DFT results

compound; space group; system; theory; result; observed
CdHgZn2Se4; P1; Cu substituting for Zn (site 2 of 2), 1 in 8; r2SCAN; "cell length a 4.153 angstrom; lattice constant b 7.182 angstrom; cell parameter along the c axis 7.267 angstrom; mean dopant–neighbour distance over the 4 closest atoms 2.441 angstrom; atomic volume change ΔΩ/Ω_0 -0.860 %"; -
Ga3AlNP3; P3m1, #156; -; r2SCAN; "cell length a 3.701 angstrom; cell parameter along the c axis 12.17 angstrom"; -
Pd-Ni compound PdNi6; I4/mmm, #139; Cd-for-Pd substitution, 1 in 5; r2SCAN; "cell length a 2.548 angstrom; cell parameter along the c axis 24.44 angstrom; mean dopant–neighbour distance over the 12 closest atoms 2.644 angstrom; atomic volume change ΔΩ/Ω_0 0.860 %"; -
rock-salt BaTe; Fm-3m, #225; -; HSE06; "cell length a 7.045 angstrom; density ρ 5.034 g/cc; avg. NN distance r_NN 3.522 angstrom; average bond length from Ba to its 6 closest atoms 3.522 angstrom"; a = 6.99 Å (powder, X-ray diffraction), density = 5.13 g/cm³ (298 K)
Pd2Ge; P31m; Al substituting for Ge (site 2 of 2), 1 in 9; r2SCAN; "cell length a 6.691 angstrom; cell parameter along the c axis 3.482 angstrom; mean dopant–neighbour distance over the 9 closest atoms 2.609 angstrom; atomic volume change ΔΩ/Ω_0 -0.226 %"; -
Zr-Cu-Bi compound Zr6CuBi2; P-62m, #189; Pb-for-Bi substitution, 16.7% Pb; r2SCAN; "cell length a 7.827 angstrom; cell parameter along the c axis 3.804 angstrom; mean dopant–neighbour distance over the 9 closest atoms 3.056 angstrom; atomic volume change ΔΩ/Ω_0 -0.098 %"; -
Ga3Al3P4As2; P-4m2, #115; -; r2SCAN; "cell length a 3.917 angstrom; cell parameter along the c axis 16.58 angstrom"; -
Ru-Co-Ni compound RuCo7Ni4; P3m1, #156; Ag-for-Ni substitution (site 4 of 4), 25% Ag; PBEsol; "cell length a 2.533 angstrom; cell parameter along the c axis 24.31 angstrom; mean dopant–neighbour distance over the 12 closest atoms 2.641 angstrom; atomic volume change ΔΩ/Ω_0 5.264 %"; -
LaPdGeN; P4/nmm, #129; O-for-N substitution, 1 in 8; r2SCAN; "cell length a 3.990 angstrom; cell parameter along the c axis 8.834 angstrom; d_avg (doped site to nearest atom) 1.984 angstrom; atomic volume change ΔΩ/Ω_0 0.135 %"; -
rock-salt ZrN; Fm-3m, #225; -; r2SCAN; "cell length a 4.586 angstrom; density ρ 7.247 g/cc; avg. NN distance r_NN 2.293 angstrom; minimum interatomic distance 2.293 angstrom"; a = 4.567 Å (NaCl type), density = 7.3 g/cm³ (B1, X-ray)
SnSb2Te4; R-3m, #166; Cu-for-Sn substitution, 1 in 4; r²SCAN+rVV10; "cell length a 4.290 angstrom; cell parameter along the c axis 41.31 angstrom; mean dopant–neighbour distance over the 6 closest atoms 2.945 angstrom; atomic volume change ΔΩ/Ω_0 -3.721 %"; -
Pt3TeS4Se; -; P substituting for S (site 1 of 2) in a sheet, 1 in 16; r2SCAN; "cell length a 6.309 angstrom; vertical height h between the lowest and highest atoms 2.827 angstrom; mean dopant–neighbour distance over the 3 closest atoms 2.353 angstrom; relative change in area per atom 0.436 %"; -
RhCu8; I4/mmm; -; r2SCAN; "cell length a 7.615 angstrom; cell parameter along the c axis 3.649 angstrom; density ρ 9.595 g/cc; avg. NN distance r_NN 2.513 angstrom; minimum interatomic distance 2.495 angstrom"; -
SnSi4C3Ge2; P3m1, #156; As-for-C substitution (next to 1 Si), 1 in 9; r2SCAN; "cell length a 3.552 angstrom; cell parameter along the c axis 14.86 angstrom; d_avg (doped site to nearest atom) 2.308 angstrom; atomic volume change ΔΩ/Ω_0 5.066 %"; -
lanthanum platinum tin phosphide LaPt2SnP; Cmme, #67; C-for-P substitution, 1 in 6; r2SCAN; "cell length a 6.310 angstrom; lattice constant b 6.323 angstrom; cell parameter along the c axis 10.08 angstrom; mean dopant–neighbour distance over the 4 closest atoms 2.279 angstrom; atomic volume change ΔΩ/Ω_0 -1.777 %"; -
potassium zinc antimonide K4ZnSb2; R-3m, #166; -; HSE06; "cell length a 6.040 angstrom; cell parameter along the c axis 28.94 angstrom; density ρ 2.535 g/cc; avg. NN distance r_NN 3.118 angstrom; minimum interatomic distance 2.491 angstrom"; -